Calculated properties

Task: estimate the r²SCAN+rVV10 result for BaAg₂(011) (Imma) deposited on Pt₆Si₅(001) (P2₁/m).
Answer: ideal work of separation (W_sep) 1.92 J/m^2, shortest interatomic distance across the interface 2.66 Å and work function of the film minus that of the substrate -2.80 eV

Q: What does r²SCAN+rVV10 give for Al(100) (Fm3̄m) deposited on Mo₂N(001) (I4₁/amd)?
A: The ideal work of separation (W_sep) is 2.82 J/m^2, the shortest interatomic distance across the interface is 2.14 Å and the work function of the film minus that of the substrate is 0.627 eV.

Task: estimate the r²SCAN+rVV10 result for P4/mmm Ba2Nb5O9(001) on R-3m GaGeTe(0001).
Answer: shortest interatomic distance across the interface 3.43 Å and interface dipole (ID) -1.76 eV

Q: What does r²SCAN+rVV10 give for WSe₂(0001) (P6₃/mmc) deposited on ZrS₃(001) (P2₁/m)?
A: The ideal work of separation (W_sep) is 0.304 J/m^2, the shortest interatomic distance across the interface is 3.49 Å and the interface dipole (ID) is -0.0232 eV.

Q: What does r²SCAN+rVV10 give for NiSi(001) (Pnma) deposited on 4H SiC(112̄0) (remark: this method failed a lab check: work of separation)?
A: The ideal work of separation (W_sep) is 3.15 J/m^2.

Q: What does DFT-r2SCAN give for L10 CuAu (P4/mmm)?
A: The average volume per atom is 14.5 Å³/atom.
Measurements on it find a volume of 14.39 Å³/atom (diffraction).

Task: estimate the r²SCAN+rVV10 result for KI(110) (Fm3̄m) deposited on WSe₂(0001) (P6₃/mmc), coincidence cell 2.
Answer: ideal work of separation (W_sep) 0.206 J/m^2, shortest interatomic distance across the interface 3.50 Å and interface dipole (ID) -0.0621 eV

Q: What does r²SCAN+rVV10 give for ThNiAs₂ (P4/nmm)?
A: The interfacial adhesion work W_adh with Mg(0001) at the r²SCAN+rVV10 level is 2.16 J/m^2 and the r2SCAN+rVV10 wetting ratio with Mg(0001) is 1.524.

Q: What does r²SCAN+rVV10 give for C(100) (Fd3̄m) deposited on ZnAl₂S₄(100) (Fd3̄m)?
A: The ideal work of separation (W_sep) is 1.88 J/m^2, the shortest interatomic distance across the interface is 1.90 Å and the interface dipole (ID) is -0.307 eV.

Q: What does r²SCAN with HSE06 band edges give for a-HfO₂ with a Ti₃Be metal gate (remark: a learned potential made the glass; doubtful)?
A: The p-SBH is 4.29 eV.

Q: What does r²SCAN+rVV10 give for Mg(0001) (P6₃/mmc) deposited on YPt₃(111) (Pm3̄m)?
A: The ideal work of separation (W_sep) is 2.87 J/m^2, the shortest interatomic distance across the interface is 2.54 Å and the work function of the film minus that of the substrate is -0.500 eV.

Q: What does r²SCAN+rVV10 give for Mo(111) (Im3̄m) deposited on Ba₄Sb₂O(001) (I4/mmm)?
A: The shortest interatomic distance across the interface is 2.88 Å and the interface dipole (ID) is 1.47 eV.

Q: What does DFT-r2SCAN give for Mg3Ga2Se6 (C2)?
A: The density is 4.00 g/cm^3, the decomposition energy (negative if stable) is 30 meV per atom and the atomisation energy per atom is 3.46 eV/atom.

Task: estimate the r²SCAN+rVV10 with HSE06 band edges result for Ta(110) deposited on AlF₃(011̄2).
Answer: n-SBH 3.05 eV

Q: What does HSE06 with r²SCAN's spin-orbit shift give for a BiOCl/GeH heterobilayer?
A: The calculated bandgap of the bottom layer is 1.95 eV and the calculated bandgap of the top layer is 3.51 eV.

Q: What does r²SCAN+rVV10 with HSE06 band edges give for the TaAs₂(201̄) (C2/m)/SrN₆(113) (Fddd) interface (remark: this method failed a lab check: a barrier's change between two metals on one substrate)?
A: The n-SBH is 2.67 eV and the p-SBH is 2.25 eV.